DFT results

TiSb2O5 (P21/m); HSE06; heat of formation: -1.97 eV per atom
MgNa2Si (P6_3/mmc, hexagonal); HSE06+D3; heat of formation: -0.09 eV per atom
AgAl4Ba4O15Y3 (Cmc2_1, orthorhombic); r²SCAN; heat of formation: -3.19 eV per atom
KInS2 (R-3m); r2SCAN+rVV10; heat of formation: -1.15 eV per atom
Mo2O6Th (Pnma, orthorhombic); r2SCAN+U; heat of formation: -2.71 eV per atom
BLuO3 (P6_3/m, hexagonal); PBE0; heat of formation: -3.08 eV per atom
CuFSe (P-1, triclinic); r²SCAN; heat of formation: -0.93 eV per atom
Cu4Ti3O8 (R-3m); r2SCAN+U; heat of formation: -2.11 eV per atom
BrIPd (P4_12_12, tetragonal); r²SCAN; heat of formation: -0.36 eV per atom
TiW7 (Im-3m, cubic); r²SCAN; heat of formation: -0.06 eV per atom
InTe3Y (Fddd, orthorhombic); r²SCAN; heat of formation: -0.98 eV per atom
S4Y3 (I4/mmm, tetragonal); r²SCAN; heat of formation: -2.35 eV per atom
B11 CuTi; r²SCAN; heat of formation: -0.14 eV per atom [experiment: formation enthalpy -22.2 kJ/mol (powder, calorimetry)]
O6Pd3Te (C2/m, monoclinic); r²SCAN; heat of formation: -0.70 eV per atom
BeGeLi2 (F-43m, cubic); r2SCAN+rVV10; heat of formation: -0.25 eV per atom
Ag3AsSe4 (Pmn2_1, orthorhombic); r2SCAN+rVV10; heat of formation: -0.08 eV per atom
SbSe3Y (Pnma, orthorhombic); r²SCAN; heat of formation: -1.17 eV per atom
Ca2HgAs2 (Cmc21); r²SCAN; heat of formation: -1.02 eV per atom
CuGe3P5Zn (P1, triclinic); r2SCAN+rVV10; heat of formation: -0.19 eV per atom
Bi2KRb2S6Sc (P-3m1, trigonal); r2SCAN+rVV10; heat of formation: -1.28 eV per atom
SmNiBC (P4/nmm); r²SCAN; heat of formation: -0.53 eV per atom
BaLaS4Sc2Se2Tl (Cc, monoclinic); r²SCAN; heat of formation: -2.02 eV per atom
defect chalcopyrite Al2HgTe4; r2SCAN+rVV10; heat of formation: -0.46 eV per atom
Au2BaO4 (I4_1/a, tetragonal); r2SCANh; heat of formation: -1.18 eV per atom
AsOsS (P2_1, monoclinic); r2SCAN+rVV10; heat of formation: -0.44 eV per atom
B3BeIr (Pmn2_1, orthorhombic); HSE06; heat of formation: -0.23 eV per atom
BaCaH6Ni2 (Fm-3m, cubic); PBEsol; heat of formation: -0.44 eV per atom
AsCd3InSSe2 (Pmm2, orthorhombic); r²SCAN; heat of formation: -0.66 eV per atom
Cs2NaZrTeI5 (I4); r2SCAN+rVV10; heat of formation: -1.40 eV per atom
IrRu2 (Cmcm, orthorhombic); PBEsol; heat of formation: 0.00 eV per atom
Al2Li4Nb4O25Ti5 (P1, triclinic); r²SCAN; heat of formation: -2.98 eV per atom
O8Ti3Zn2 (R32, rhombohedral); r2SCANh; heat of formation: -2.77 eV per atom